{"compound": "CsCdAuS2", "space_group": "Cmme", "method": "r2SCAN, corrected for spin-orbit coupling", "computed Eg [eV]": 2.52, "experiment": "CsCdAuS2 (phase not stated): band gap = 3.0 eV"}
{"compound": "CaCl2-type CaBr2", "space_group": "Pnnm", "method": "OFR2", "volume [Å³/atom]": 31.5, "experiment": "volume = 32.74 Å³/atom (diffraction)"}